formula & symmetry & case & observed & theory & computed electronic band gap [eV] \\
\hline
ordered PbSe0.5Te0.5 & C2/m & - & PbSe0.5Te0.5 (alloy, Fm-3m): band gap 0.3 eV (300 K, optical gap) & HSE06@PBE & 1.07 \\
ordered In0.875Al0.125P0.375Sb0.625 & P3m1 & biaxial ε∥ = +0.8%, (0001) plane & - & HSEsol & 0.00 \\
In4S3Se3 & R32 & -1.2% biaxial strain in the (10-10) plane & - & r2SCANh & 0.55 \\
NbCs3O8 & I-42m & constrained to the Rb3NbO8 lattice & - & HSE06@PBE & 5.20 \\
LuNi5 & P6/mmm & +2.4% biaxial strain in the (11-20) plane & - & r²SCAN & 0.00 \\
BCT-ZnO & - & - & ZnO (P63mc): band gap 3.4 eV (298 K) & vdW-DF-cx & 0.96 \\
Hf3GeO8 & P-43m & -2% biaxial strain in the (111) plane & - & HSE06@PBE & 6.27 \\
BiSbS3 & R3m & - & - & GW (G₀W₀@PBEsol) & 0.64 \\